Calculated properties

* TiCoPt in Cmcm: r²SCAN calculated density 12.15 g/cm3, formation energy ΔEcp relative to the most competing phases 59 meV/atom, E_coh 5.64 eV/atom, Fermi-level density of states 0.54 per eV per atom
* (100) Ag3Ni4ScO12 surface in Im-3: r²SCAN E_surf 1.7 J/m²
* sodium iodate in R3m: HSE06 calculated band gap Eg 3.5 eV
* α-arsenic telluride: r2SCAN+rVV10 shear modulus μ 18 GPa, elastic modulus 45 GPa
* Ba4Sn3O10 in Cmce: r2SCANh E_f -2.4 eV/atom
* Sc2ZnS in Cmcm: r²SCAN average volume per atom 19 Å³ per atom
* Bi3V16O32 in P1: r2SCAN+U shear modulus μ 64 GPa, elastic modulus 169 GPa
* manganese orthovanadate in Cmce: r2SCAN+U (remark: the magnetic order is undecided) maximum local magnetic moment 4.16 Bohr magnetons, saturation magnetization 0.38 T, energy by which FM order is favored over the best competing order -18 meV per magnetic atom; vs experimental value: ordered moment 4 μB (for Mn, 3.04 K, neutron powder diffraction)
* La3BiO6 in R-3: r²SCAN relative mass loss Δm/m0 for the first O2 release step 3.3 %
* rock-salt strontium sulfide in Fm-3m: r2SCAN+rVV10 calculated density 3.65 g/cm3, formation energy ΔEcp relative to the most competing phases -387 meV/atom, E_coh 5.00 eV/atom; vs experimental value: density 3.7 g/cm³ (cubic, 288 K), cohesive energy 910 kJ/mol, or 4.72 eV per atom (heats of formation)
* CuMn2O6 in Pnnm: r2SCAN+U maximum local magnetic moment 2.53 Bohr magnetons, saturation magnetization 0.42 T, Fermi-level spin polarization magnitude 100 %, energy by which FM order is favored over the best competing order -99 meV per magnetic atom
* (103) chalcopyrite CdSnSb2 surface: r2SCAN+rVV10 E_surf 0.6 J/m²
* Rb3Au3Sb2 in R-3m: r2SCAN+rVV10 net magnetization 0.0 μB/atom
* CuAuSn in I4/mmm: r2SCAN+rVV10 incompressibility 112 GPa
* YBr2Cl in C2/m: r2SCAN+rVV10 calculated density 3.54 g/cm3, formation energy ΔEcp relative to the most competing phases 13 meV/atom, E_coh 4.46 eV/atom
* ScO in Pmmn: r²SCAN average volume per atom 14 Å³ per atom